Calculated properties

formula; space group; case; experiment; method; remark; result
tetragonal Ni2MnSb; P4/mmm, no. 123; 67% unlike-species pairs, P4/mmm ordering; Ni2MnSb (Fm-3m): saturation moment per atom 0.8175 μB (low-temperature magnetization); PBEsol; -; net magnetic moment μ 0.73 μ_B/atom
monoclinic AlTi3N4; C2/m, no. 12; fixed Sc3AlN4 cell; -; WC; -; electronic density of states near the Fermi level (within about 0.2 eV) 0.478 states/eV per atom
tetragonal BiRb6As; P4/mmm, no. 123; at 1.5 gigapascals; -; PBE+D3(BJ); -; theoretical VBM–CBM gap 0.45 eV
RbBe2BO3F2; R32; -3% uniaxial strain along [0001], other dimensions held; -; PBEsol; -; "mean nearest-neighbor separation 1.602 Å; minimum first-shell coordination distance d_min of Rb 2.801 Å; largest Rb–ligand distance in the first coordination shell 2.801 Å"
monoclinic Ga6P5As; Cm, no. 8; -; -; PBE; doubtful; conduction-band effective mass 0.23 m0
hexagonal NbP; P6_3/mmc, no. 194; -; -; TPSS; doubtful; ⟨vF⟩ 2.925 10⁵ m/s
hexagonal AlPt3Na; P6/mmm, no. 191; -; -; TPSS; doubtful; electronic density of states near the Fermi level (within about 0.2 eV) 0.330 states/eV per atom
orthorhombic VAsCl; Amm2, no. 38; (100) in-plane biaxial strain of -4.5%, no out-of-plane cell relaxation; -; rVV10; doubtful: the cell may not be fully relaxed; "electronic density of states near the Fermi level (within about 0.4 eV) 0.651 states/eV per atom; max. atomic spin moment ms 0.788 μB"
rhombohedral CuK5Sb2; R-3m, no. 166; -; -; r2SCAN+D3(BJ)-ATM; -; static k value 12.0
Ag2GaAlO4; C2/m; -; -; RPBE; -; mean atomic volume 11.7 A^3/atom
tetragonal ZnNi9Co2O16; P-4m2, no. 115; -; -; PBE+U; -; net magnetic moment μ 0.00 μ_B/atom
orthorhombic MoWCSi; Pmm2, no. 25; under biaxial strain of +1% in the (100) plane; -; LDA; -; mean atomic volume 12.6 A^3/atom
PbTiO2S; Pmm2; at 9 GPa; -; LAK; -; theoretical VBM–CBM gap 0.92 eV
orthorhombic Ta2LiNaO6; Pmm2, no. 25; -; -; SevenNet-0+D3(BJ) (machine-learned potential); -; bulk modulus B0 167 GPa
tetragonal ZnMg2O3; I4/mmm, no. 139; -1.6% [100] uniaxial strain; -; rigid-ion Morse (force field); -; mean atomic volume 9.3 A^3/atom
PbRuO3; Pm-3m; -; -; PBEsol; -; "electronic density of states near the Fermi level (within about 0.2 eV) 0.590 states/eV per atom; spin polarization around the Fermi energy -1.76 %; max. atomic spin moment ms 0.997 μB"
LaTiNO2; Pmma; at 5 GPa; -; PBE; -; mean atomic volume 12.2 A^3/atom
PdFeTe2Se2; P2/m; -; -; PET-OMat-S (machine-learned potential); doubtful: it relaxed to a cell whose proportions differ from the given one's by over 8%; mean atomic volume 22.6 A^3/atom
tetragonal HfBa2O4; I4/mmm, no. 139; -3% axial strain along [001] at fixed cross-section; -; PBE; -; "E_strained − E_unstrained 9.691 meV per atom; uniaxial normal stress (compression negative) -6.385 GPa"
TiVO4; Pmn21; +1.5% biaxial strain in the (001) plane, other dimensions held; -; PBEsol; -; theoretical VBM–CBM gap 0.00 eV
zincblende ZnS; F-43m, no. 216; under biaxial strain of +2% in the (111) plane; -; PBEsol; -; E_strained − E_unstrained 7.020 meV per atom
Cu4ScGa3O8; P-3m1; -; -; PBEsol; -; conduction-band effective mass 0.50 m0
hexagonal TaSe2; P6_3/mmc, no. 194; -; -; PBE+D3(BJ); -; electronic density of states near the Fermi level (within about 0.2 eV) 0.814 states/eV per atom
trigonal PtTi2Se2Te4; P3m1, no. 156; -1.5% [11-20] uniaxial strain; -; rev-vdW-DF2; -; theoretical VBM–CBM gap 0.00 eV